| formula | symmetry | case | theory | result | measured |
|---|---|---|---|---|---|
| wurtzite cadmium sulphide | - | biaxial ε∥ = +2.4%, (11-20) plane | DFT (PBEsol) | strain normal to the (11-20) plane -2.577 % | - |
| TlGaSeTe | P4/mbm, No. 127 | - | DFT (PBE) | hole mass (harmonic mean over directions) 0.633 m_e; energy relative to the Fmmm order -2.848 meV/atom | - |
| YAl3O6 | R3, No. 146 | +1.6% strain applied along the [0001] axis | PET-OMAD-S (machine-learned potential) | volume 9.7 Å³/atom | - |
| fcc Ir | Fm-3m | - | MEAM (force field) | shear modulus (Hill average) 225.0 GPa; Young's modulus (Hill average) 561.7 GPa; elastic constant C11 600.5 GPa; elastic constant C12 257.4 GPa; elastic constant C44 269.8 GPa; Poisson's ratio (Hill average) 0.248 | shear modulus = 210 GPa (fcc, 293 K), Young's modulus = 520 GPa (fcc), C11 = 609 GPa, C12 = 242 GPa (single crystal, 300 K), C44 = 256 GPa (single crystal, 300 K), Poisson's ratio = 0.26 |